DFT results

When ordered W0.5Mo0.5O3 in P2_1, No. 4 (-2.25% uniaxial strain along [010]) is calculated with SCAN (remark: doubtful), the CBM effective mass is 0.66 m_0.
We ran WC on CdZnTe2 in R3m and found that its computed electronic band gap is 0.67 eV.
When Pd6MnO8 in Fm-3m, No. 225 is calculated with SCAN (remark: doubtful: it includes the strain energy of another functional's geometry), the ΔH_f is -0.55 eV/atom.
When NiSnO3 in R-3 is calculated with PBE+U, the maximum local spin moment is 1.790 μB.
When lanthanum yttrium oxide (LaYO3) in P3m1, No. 156 is calculated with MACE-MPA-0 (machine-learned potential), the ΔH_f is -3.60 eV/atom.
We ran PBE on ordered PbSe0.5Te0.5 in R-3m, No. 166 and found that its frequency of the lowest Γ-point optical mode (negative values denote imaginary frequencies) is 22.11 cm⁻¹.
When SiO2 in P6222 (-1.2% uniaxial strain along [1-100]) is calculated with PBEsol, the average volume per atom is 13.8 Å^3/atom. Measurements on unstrained SiO2 (P6222) find a volume of 13.23 Å³/atom (diffraction).
When mercury sulfide (HgS) in P3_121, No. 152 (at 1 GPa) is calculated with LDA, the average volume per atom is 19.7 Å^3/atom. When HgS (P3221) at ambient pressure is measured, the volume is 23.55 Å³/atom (diffraction).
We ran WC on Pt2Ni2GeSi3 in Pm, No. 6 and found that its DOS within ~0.2 eV of E_F is 0.261 states/eV per atom.
When CoPt2NiSi4 in Pm (-3% uniaxial strain along [001]) is calculated with PBEsol, the d_max from Co to its first coordination shell is 2.419 Å and the mean transverse normal strain is 1.046 %.
When yttrium niobate (YNbO4) in P-4m2, No. 115 is calculated with HSE06, the computed smallest direct gap is 3.510 eV. Experimentally, YNbO4 (C2/c) has a band gap of 4.4 eV (transmittance).
When Ti3VO8 in Cmmm (started as Cmmm (form 1)) is calculated with r²SCAN, the maximum local spin moment is 0.940 μB.
When an ultrathin sheet of ReSSe is calculated with PBEsol, the DOS within ~0.2 eV of E_F is 0.536 states/eV per atom and the mean in-plane stiffness (2D Young's modulus) is 133.0 N/m.
When L12 NbZn3 is calculated with SevenNet-l3i5 (machine-learned potential), the average volume per atom is 15.4 Å^3/atom. When NbZn3 (Pm-3m) is measured, the volume is 15.22 Å³/atom (diffraction).
We ran MACE-MPA-0 (machine-learned potential) on Al2NP in R3m, No. 160 (-1.5% biaxial strain in the (0001) plane) and found that its frequency of the lowest Γ-point optical mode (negative values denote imaginary frequencies) is 155.6 cm⁻¹.
We ran PBE on BaSrHf2O6 in P4/mmm, No. 123 and found that its average volume per atom is 14.5 Å^3/atom.
We ran PET-OMat-S+D3(BJ) (machine-learned potential) on WMoS2Se2 in P-6m2, No. 187 (-3% biaxial strain in the (0001) plane) and found that its E_strain is 27.24 meV/atom and its average in-plane stress (tensile positive) is -8.233 GPa.
We ran PBE on Zr3Ge3N8 in C2, No. 5 and found that its computed smallest direct gap is 1.657 eV.
When Ge2CO6 in C2, No. 5 (+0.8% biaxial strain in the (001) plane) is calculated with PBEsol, the average volume per atom is 11.2 Å^3/atom.
When Cd8SSeTe6 in Pmm2, No. 25 (+1% biaxial strain in the (100) plane) is calculated with Stillinger-Weber (force field), the E_strain is 1.632 meV/atom and the average in-plane stress (tensile positive) is 0.815 GPa.
We ran PBE on SbNi2AlO6 in R3, No. 146 (-1% biaxial strain in the (0001) plane) and found that its average volume per atom is 10.1 Å^3/atom.
When Ta3Zr5Si8 in Pmm2 is calculated with PBE, the computed electronic band gap is 0.00 eV.
We ran revPBE+D3(BJ) on Bi2SSeTe in P2_1/m, No. 11 (remark: doubtful: it includes the strain energy of another functional's geometry) and found that its relative energy taking the R3m atomic ordering with 100% unlike-species pairs as zero is 6.517 meV/atom.
When Ga2AlBAs4 in Pm, No. 6 is calculated with MACE-MPA-0 (machine-learned potential), the frequency of the lowest Γ-point optical mode (negative values denote imaginary frequencies) is 66.52 cm⁻¹.
We ran PBE on Pt2Si3 in P6_3/mmc, No. 194 (remark: without LO-TO splitting) and found that its ω_max(Γ) is 333 cm⁻¹.
We ran PBEsol on TaNb2N3 in C2/m and found that its DOS within ~0.4 eV of E_F is 0.193 states/eV per atom.
We ran r²SCAN on LiSbSe2 in I4_1/amd, No. 141 (+0.75% biaxial strain in the (100) plane) and found that its E_strain is 0.690 meV/atom and its average in-plane stress (tensile positive) is 0.801 GPa.
When Ga2Al4NAs5 in P3m1, No. 156 is calculated with GFN1-xTB (tight binding), the frequency of the lowest Γ-point optical mode (negative values denote imaginary frequencies) is 27.94 cm⁻¹.
We ran PBE on NaCl-type lanthanum bismuthide and found that its DOS within ~0.2 eV of E_F is 0.141 states/eV per atom, its ⟨v_F⟩ is 6.216 10⁵ m/s, its G_Hill is 27.33 GPa, its E_Hill is 69.06 GPa, its elastic stiffness coefficient c11 is 119.0 GPa and its elastic stiffness coefficient c12 is 13.52 GPa.
When ordered CdSe0.5Te0.5 in P3m1, No. 156 (-3% uniaxial strain along [1-100]) is calculated with PET-OMAD-S (machine-learned potential), the E_strain is 3.199 meV/atom and the uniaxial normal stress (compression negative) is -1.084 GPa.
We ran PET-OMat-S (machine-learned potential) on ordered Sn0.5Ge0.5 in F-43m, No. 216 and found that its average volume per atom is 30.0 Å^3/atom.
When NiSe in P63/mmc (on the lattice of NiS) is calculated with LAK, the DOS within ~0.2 eV of E_F is 0.513 states/eV per atom, the ⟨v_F⟩ is 4.514 10⁵ m/s and the maximum local spin moment is 0.000 μB.